Task: estimate the vdW-DF-cx result for MgZnSe2 (space group R-3m).
Answer: cell volume per atom 20 A^3/atom

Task: estimate the PBEsol result for orthorhombic lithium sulfide (Li$_2$S$_3$) (space group Cmc2$_1$).
Answer: cell volume per atom 18 A^3/atom

Q: What does PBEsol give for RuCo2PtAl4 (space group Cmmm) (-1% biaxial strain in the (001) plane)?
A: The cell volume per atom is 12 A^3/atom.

Q: What does PBE give for In3Ga4AlAs8 (space group Pm)?
A: The cell volume per atom is 26 A^3/atom.

When unstrained WO3 (P21/c) is measured, the volume is 13.22 Å³/atom (diffraction).
Task: estimate the r2SCAN result for cubic tungsten oxide (WO$_3$) (space group Pm$\bar{3}$m) (under biaxial strain of +0.5% in the (001) plane).
Answer: cell volume per atom 14 A^3/atom

Task: estimate the SevenNet-l3i5 (machine-learned potential) result for orthorhombic Ni$_2$GeSi (space group Pmc2$_1$) (under biaxial strain of -1.5% in the (001) plane).
Answer: cell volume per atom 13 A^3/atom

Q: What does r2SCAN give for HfZrO4 (space group P21/c)?
A: The cell volume per atom is 13 A^3/atom.

Task: estimate the PW91 result for orthorhombic W$_5$Mo intermetallic (space group Cmmm).
Answer: cell volume per atom 16 A^3/atom

Q: What does MACE-MPA-0 (machine-learned potential) give for rhombohedral NiAgPt$_2$ intermetallic (space group R$\bar{3}$m)?
A: The cell volume per atom is 15 A^3/atom.

Experiment gives SiC (P3m1) a volume of 10.34 Å³/atom (diffraction).
Q: What does PBEsol give for 21R-SiC?
A: The cell volume per atom is 10 A^3/atom.

Task: estimate the PBEsol result for trigonal Si$_2$GeSn (space group P3m1) ([11$\bar{2}$0] axis strained uniaxially by -0.8%).
Answer: cell volume per atom 24 A^3/atom

Task: estimate the LDA result for orthorhombic TiTaGe$_2$Si$_2$ (space group F222).
Answer: cell volume per atom 15 A^3/atom